Calculated properties

La2Ru3Zn14 [R-3m, No. 166] by r2SCAN meta-GGA → E_form -0.28 eV/atom
BaMg2FeH8 [P-3m1] by r2SCAN meta-GGA → E_form -0.44 eV/atom
Sr3Fe2O5Cl2 [I4/mmm, No. 139] by HSE06 hybrid DFT → HSE06 band gap 3.67 eV [experimental value: band gap 2.2 eV (ellipsometry)]
RbCr2OSe2 [P4/mmm, No. 123] by r2SCAN+rVV10 → E_form -1.40 eV/atom
KTiNbO5 [Pnma, No. 62] by r2SCAN+rVV10 → mass per unit volume 3.90 g cm⁻³, ΔE vs. competing phases 20 meV per atom, cohesive energy per atom 6.37 eV/atom
SrCaFe2O4 [I-42m, No. 121], start: r²SCAN by G₀W₀@r2SCAN → r2SCAN+G0W0 band gap 1.48 eV, minimum spin-conserving direct band gap (r2SCAN+G0W0) 1.73 eV, CBM exchange splitting ΔE_ex (G₀W₀/r²SCAN) 0.00 eV, valence band edge spin splitting (G0W0 on r2SCAN) 0.00 eV
Cr3Si-type V3As by r2SCAN meta-GGA → mass per unit volume 7.27 g cm⁻³, ΔE vs. competing phases -96 meV per atom, cohesive energy per atom 4.75 eV/atom, DOS at the Fermi level 0.40 per eV per atom
Ba2SrCl6 [Immm, No. 71] by G0W0 with the Bethe-Salpeter equation (from r2SCAN) (remark: estimated for the indirect exciton, with the direct one at 7.40 eV) → calculated optical gap E_opt from G_0W_0 plus the Bethe-Salpeter equation 7.28 eV
Lu2Ti2O5Se2 [I4/mmm, No. 139] by r2SCAN, of the electrons alone, at long wavelengths → optical index n 2.644, Δn 0.111
Rb3KNa2P2 [P3m1] by an optimally tuned hybrid (PBE-based) → optimally tuned short-range exact-exchange fraction 26.8 %, quadratic spread of the Wannier function used to tune the functional 4.17 Å²
Sc5Be3B12 [P-6m2, No. 187] by DFT (PBE) → bulk modulus B 184 GPa
KSbO2 [C2/c, No. 15] by DFT (PBE) → net spin moment 0.00 Bohr magnetons per atom
K2MgCrF6 [P4/mmm, No. 123], transition: Néel by r2SCAN+U fit to orders → θ_CW (fit to energies of magnetic configurations) -32 K
LiLaSb2 [P4/nmm, No. 129] by r2SCAN meta-GGA → net spin moment 0.00 Bohr magnetons per atom
Cr2ReO6 [P-31m, No. 162] by r2SCAN meta-GGA → maximum local magnetic moment 2.31 Bohr magnetons, spontaneous magnetization 0.13 T, magnitude of the spin polarization at the Fermi level 100 %, energy of the lowest non-ferromagnetic order relative to the ferromagnetic state -123.1 meV per magnetic atom [experimental value: Cr2ReO6 (P42/mnm): ordered moment 1.63 μB (for Cr, 2 K, neutron powder diffraction)]
TlRhSnBr6 [P3, No. 143] by HSE06 hybrid DFT → calculated energy gap 2.25 eV
KCuRu2O6 [C2/m, No. 12] by r2SCAN+rVV10 → atomic volume 14.2 Å3/atom
BaLaCuSe3 [Cmcm, No. 63] by HSE06 hybrid DFT → E_form -1.86 eV/atom
AgHS [P213, No. 198] by r2SCAN meta-GGA → E_form -0.10 eV/atom
TlFe(SeO4)2 [P321] by r2SCAN+U (remark: the magnetic order is undecided) → maximum local magnetic moment 4.06 Bohr magnetons, spontaneous magnetization 0.31 T, energy of the lowest non-ferromagnetic order relative to the ferromagnetic state 0.0 meV per magnetic atom
RhZr2Se6 [P-31m, No. 162] by r2SCAN meta-GGA → E_form -1.12 eV/atom
La2Ir7 [R-3m, No. 166] by r2SCAN meta-GGA → E_form -0.50 eV/atom
KZnP [P63/mmc] by LAK → calculated energy gap 1.60 eV
ScFe6Sn2Ge2 [R-3m, No. 166] by r2SCAN meta-GGA → net spin moment 0.00 Bohr magnetons per atom